First-principles data

When FeKGe3O8 (No. 2) is calculated with r2SCAN+U, the incompressibility is 45 GPa.
When WNb12Ta3Cu16O48 (No. 8) is calculated with r²SCAN, the average volume per atom is 13.7 Å3/atom.
When Nb3ZrSr5Te6 (No. 139) is calculated with PBEsol, the D_calc is 5.71 g/cm3, the formation energy with respect to competing phases is 91 meV/atom and the N(E_F) is 0.29 per eV per atom.
When ordered Ba1.5Sr0.5Ge (No. 189) is calculated with r²SCAN, the total magnetic moment per atom is 0.00 μ_B/atom.
When a neutral O vacancy in Zr34Mo2O37 (Amm2) (O-rich) is calculated with r²SCAN, the formation enthalpy is 3.70 eV.
We ran r2SCAN+U on Gd16Ti15O45(BO3) (P1) and found that its heat of formation is -3.52 eV per atom.
When Ba3Ge4 (No. 136) is calculated with PBEsol, the heat of formation is -0.63 eV per atom.
When SiAsS (No. 2) is calculated with G0W0 from r2SCAN (with r2SCAN's spin-orbit coupling added), the calculated min. direct gap (G0W0, incl. SOC) is 2.79 eV and the calculated G₀W₀+SOC gap difference E_g(direct) − E_g(fundamental) is 0.41 eV.
When ZrSnB2O6 (No. 148) is calculated with HSE06, the calculated direct band gap is 4.64 eV.
We ran r2SCAN+rVV10 on ZnSi2CN2 (P63mc) and found that its heat of formation is -0.76 eV per atom.
When a (310) slab of Pt2Fe4Na (No. 136) is calculated with r²SCAN, the E_vac − E_F is 3.81 eV.
We ran r2SCAN+D4 on (C16H17ONSe)(C16H17O2N) (No. 1) and found that its D_calc is 1.48 g/cm3 and its formation energy with respect to competing phases is 187 meV/atom.
When Ca2Li3PN4 (No. 11) is calculated with an estimate of Ce³⁺'s light (r2SCAN+U ΔSCF and a learned potential's force constants, scaled to measurement) (remark: in a strongly distorted host), the estimated photon energy of 5d → 4f emission from trivalent cerium is 1.14 eV.
When GaCd2LiO4 (No. 7) is calculated with r²SCAN, the average volume per atom is 13.3 Å3/atom.
We ran r2SCAN+rVV10 on Cs3Rb12Ga(BF4)Br9Cl6 (R3m) and found that its D_calc is 3.29 g/cm3 and its cohesive energy (E_coh) is 3.48 eV per atom.
When Sc6Tl2Sb3Se6 (No. 162) is calculated with r²SCAN (remark: with spin-orbit coupling), the formation energy with respect to competing phases is 51 meV/atom.
We ran r²SCAN on KHfTi2N4 (P21/m) and found that its heat of formation is -1.56 eV per atom.
When Co5Fe3 (No. 65) is calculated with r²SCAN, the shear modulus of elasticity is 108 GPa and the tensile modulus is 275 GPa.
When SmCsS2 (No. 194) is calculated with DD-r2SCANH (remark: 4f levels left out), the calculated band gap E_g is 3.76 eV.
We ran r2SCAN+U on CuMg11Ni12O24 (C2/m) and found that its heat of formation is -2.05 eV per atom.
We ran r²SCAN on the (10-14) surface of BaSrCaTeO6 (R3) and found that its surface energy σ is 1.26 J/m^2.
We ran HSE06 on TiNb2S9 (P21/m) and found that its calculated band gap E_g is 1.01 eV.
When TlLi5O4 (No. 59) is calculated with DD-r2SCANH with spin-orbit coupling, the excess of the smallest direct bandgap over the fundamental bandgap at the DD-r2SCANH level is 0.00 eV.
When Al3Ca (No. 194) (species: N2) is calculated with r²SCAN, the energy released on N2 uptake is 6.52 eV per molecule and the first-step N2 uptake by mass is 11.6 %.
When Mg16Ge16AsN31 (P1) is calculated with r²SCAN, the calculated band gap E_g is 2.46 eV.
We ran r2SCAN+rVV10 on SnTe2 (No. 58) and found that its heat of formation is -0.09 eV per atom.
We ran r²SCAN on SnMo2Ti (No. 129) and found that its D_calc is 8.00 g/cm3, its cohesive energy (E_coh) is 4.85 eV per atom and its N(E_F) is 0.646 per eV per atom.
We ran r2SCAN+U on InMn2SbO6 (No. 146) and found that its maximum atomic magnetic moment μ_max is 4.19 Bohr magnetons, its magnetization is 0.00 T and its energy gain of the FM state over the most stable alternative spin configuration is -18 meV per magnetic atom. Experiment gives InMn2SbO6 (alloy, R3) an ordered moment of 3.2 μB (for Mn, 2 K, neutron powder diffraction).
We ran r2SCAN+D4 on GaThSe3 (R-3) and found that its incompressibility is 26 GPa.
When CsSc5Al2Hf2N10 (P-3m1) is calculated with r2SCAN+rVV10, the shear modulus of elasticity is 117 GPa and the tensile modulus is 288 GPa.
When a (100) slab of Os3Sn4O14 (No. 65) is calculated with PET-MAD, on structures that it relaxed and DFT didn't (remark: on (100), with the saddle 0.50 eV below the gas), the dissociative adsorption barrier of gas-phase H2O (MLIP, on MLIP-relaxed structures) is 0.00 eV.
When the (112) surface of alpha′-P4Se3 (Pnma) is calculated with r2SCAN+rVV10, the surface energy σ is 0.15 J/m^2.